1. ZnTm2S4 (#62): DFT (r2SCAN) (remark: 4f levels left out) computed minimum direct energy gap 2.79 eV [measured: band gap 3.6 eV (olivine type)]
2. orthorhombic perovskite lanthanum gallate, r2SCAN-optimized structure: DD-RSH-CAM with spin-orbit coupling computed minimum direct energy gap 6.55 eV [measured: band gap 4.4 eV (orthorhombic perovskite)]
3. alpha-zinc phosphide, r2SCAN-optimized structure: LC-ωPBE computed minimum direct energy gap 5.41 eV [measured: band gap 1.51 eV (300 K)]
4. CdCs2Ge3S8 (#19), r2SCAN+rVV10 optimized structure: CAM-B3LYP computed minimum direct energy gap 6.16 eV [measured: band gap 3.38 eV (orthorhombic)]
5. VAgK2S4 (#70), r2SCAN+rVV10 optimized structure: HISS computed minimum direct energy gap 2.77 eV
6. sodium hexatitanate (#12), r2SCAN-optimized structure: mBJ computed minimum direct energy gap 3.78 eV [measured: band gap 3.5 eV (powder)]
7. LuCd4O10B3 (#8): PBE0 computed minimum direct energy gap 4.58 eV
8. Pb4B2O10S (#14): B3LYP computed minimum direct energy gap 4.66 eV [measured: band gap 4.03 eV (monoclinic)]
9. CdEuGeS4 (#40): r2SCANh computed minimum direct energy gap 1.45 eV [measured: band gap 2.5 eV (orthorhombic)]
10. silver orthoperiodate (#167): hybrid DFT (HSE06) computed minimum direct energy gap 1.20 eV [measured: band gap 1.4 eV (optical)]
11. ZrSeS (#156), r2SCAN+rVV10 optimized structure: HISS computed minimum direct energy gap 2.48 eV
12. Re4Si7 (Cm): hybrid DFT (HSE06) computed minimum direct energy gap 0.61 eV [measured: ReSi1.75 (alloy, triclinic, P1): smallest direct gap 0.36 eV (298 K, optical measurements)]
13. NiWO4 (P2/c): HSE06+D3 (remark: D3 may have made this false) computed minimum direct energy gap 4.16 eV [measured: NiWO4 (P2/c): smallest direct gap 3.0 eV (nanostructure, UV-Vis-NIR absorbance)]
14. SrSn2Se4 (Fdd2): B3LYP (remark: it relaxed far from the starting structure) computed minimum direct energy gap 2.67 eV
15. alpha-Sb5O7I: HSE06+D3 computed minimum direct energy gap 3.55 eV [measured: optical gap 3.3 eV (2MC, single crystal, 298 K, optical absorption edge)]
16. CsCl-type cesium bromide (#221): hybrid DFT (HSE06) computed minimum direct energy gap 5.55 eV [measured: band gap 7.3 eV]
17. cesium hexafluorohafnate (#164): rev-vdW-DF2 computed minimum direct energy gap 7.38 eV
18. LiGdF4 (I41/a): PBE0 computed minimum direct energy gap 10.76 eV
19. melilite-type ZnCa2Si2O7: HSEsol computed minimum direct energy gap 6.21 eV
20. CdIn2S4 (Fd-3m), on the r2SCAN structure: HSE06 with spin-orbit coupling computed minimum direct energy gap 2.32 eV [measured: smallest direct gap 2.47 eV (300 K, photovoltaic effect)]
21. RbPSe6 (#29): B3LYP (remark: it relaxed far from the starting structure) computed minimum direct energy gap 2.95 eV
22. Bi2Ga4O9 (Pbam): PBE0 computed minimum direct energy gap 5.10 eV [measured: band gap 2.75 eV (powder)]
23. Cu3BiS3 (#19): AM05 computed minimum direct energy gap 0.89 eV [measured: Cu3BiS3 (P212121): smallest direct gap 1.18 eV (film, 80 K, optical absorption onset)]
24. InNaTe2 (#140), r2SCAN+rVV10 optimized structure: DD-r2SCANH with spin-orbit coupling computed minimum direct energy gap 1.73 eV